Formula  Symmetry  System  Theory  Remark  Result  experimental value
AgRu2W  Ama2  -  PBEsol  without LO-TO splitting  maximum zone-center phonon frequency (no LO-TO splitting) 252 1/cm  -
PbN3Cl  P21/m  -  r²SCAN  -  ΔEf -0.1 eV/atom  -
pyrite-type plumbic oxide  -  +4.5% shear strain between [110] and [001]  r²SCAN+rVV10+SOC  -  computed energy gap 0.0 eV  unstrained PbO2 (β, P42/mnm): optical gap = 1.7 eV
ZnAgIn2  P4mm  -  r²SCAN  -  ρλ along the c-axis 11.10 10⁻¹⁶ Ω m²  -
Cu2CdSiSTe2Se  Cm  -  r²SCAN  -  lowest ω_opt(Γ) (< 0 if imaginary) 44.94 1/cm  -
ordered Mg0.25Cd0.25Zn0.5Se  I-42m  -  PBEsol  -  elastic tensor component C33 77.04 GPa; elastic tensor component C44 27.51 GPa; isotropic Poisson ratio (VRH) 0.339; aggregate compressional wave velocity VP 4.125 km/s; polycrystalline shear wave velocity 2.035 km/s; θD^el 233.8 K  -
EuGe2-type barium silicide  -  +1.5% biaxial strain in the (0001) plane, other dimensions held  HSEsol  -  mean density of states in a window of roughly ±0.2 eV centred on EF 0.220 states/eV per atom; average electron speed at the Fermi level 6.203 10⁵ m/s; energy difference ΔE with respect to the unstrained lattice 5.624 meV per atom; mean biaxial stress (tension positive) 2.338 GPa  -
SnPtPd2  P4/mmm  -4.5% biaxial strain in the (001) plane, other dimensions held  MS-B86bl  -  average electron speed at the Fermi level 2.941 10⁵ m/s; energy difference ΔE with respect to the unstrained lattice 105.2 meV per atom; mean biaxial stress (tension positive) -25.96 GPa  -
In2Hf2N  R-3m  at 4 GPa  r²SCAN+SOC  -  mean density of states in a window of roughly ±0.2 eV centred on EF 0.346 states/eV per atom  -
Ba2YAuO6  Fm-3m  -  PBEsol  -  bulk modulus B0 143 GPa  -
MgCrO4  Cmcm  -  evGW0@r²SCAN  -  computed energy gap 5.4 eV  -
H2AlCl5  P1  -  LDA  -  bulk modulus B0 12 GPa  -
Hg2SnSe2Te  Imm2  -  r²SCAN  doubtful: it relaxed to a cell whose proportions differ from the given one's by over 8%  θD^el 125.8 K  -
CuAu2  I4/mmm  -  WC+SOC  -  computed energy gap 0.0 eV  -
ordered Ga0.2Al0.8P  I-4  -  PBEsol  without LO-TO splitting  maximum zone-center phonon frequency (no LO-TO splitting) 436 1/cm  -
AlPt2Mg  I4/mmm  -  HSE06  -  lowest ω_opt(Γ) (< 0 if imaginary) 67.94 1/cm  -
Al2InB2N5  Imm2  -  PET-OMat-S (machine-learned potential)  -  VRH shear modulus G 124.0 GPa; polycrystalline Young's modulus (Hill) 312.0 GPa; isotropic Poisson ratio (VRH) 0.258; aggregate compressional wave velocity VP 9.082 km/s; polycrystalline shear wave velocity 5.184 km/s; θD^el 813.4 K  -
zirconium(IV) selenide (ZrSe2)  R-3m  +1.5% biaxial strain in the (0001) plane, other dimensions held  HSEsol  -  computed direct band gap 1.839 eV  unstrained ZrSe2 (P-3m1): smallest direct gap = 1.61 eV
Al5Ag  P-1  -  SevenNet-l3i5 (machine-learned potential)  -  average volume per atom 17 Å^3/atom  -
Ga4AsSb3  Amm2  -  PET-MAD-S 1.6 (machine-learned potential)  -  average κL at 300 K 22.12 W/(m K); average lattice thermal conductivity of the isotopically pure crystal at 300 K 22.51 W/(m K)  GaAs0.25Sb0.75 (alloy, F-43m): thermal conductivity = 0.058 W/(cm K) (ceramic, 300 K, total, hot pressed)
CdSbP  I2_12_12_1  -  PET-OMAD-S (machine-learned potential)  -  lowest ω_opt(Γ) (< 0 if imaginary) 71.81 1/cm  -
ordered SrNiRuSi1.5Ge0.5  C2  +1.5% biaxial strain in the (001) plane, other dimensions held  HSE12s+SOC  -  mean density of states in a window of roughly ±0.2 eV centred on EF 0.245 states/eV per atom; energy difference ΔE with respect to the unstrained lattice 5.012 meV per atom; mean biaxial stress (tension positive) 2.927 GPa  -
RhCaTlI6  P312  -  PET-MAD-S 1.6 (machine-learned potential)  -  bulk modulus B0 13 GPa  -
ReTiV2S8  Pmm2  -  LDA  -  total magnetic moment per atom 0.1 μB per atom  -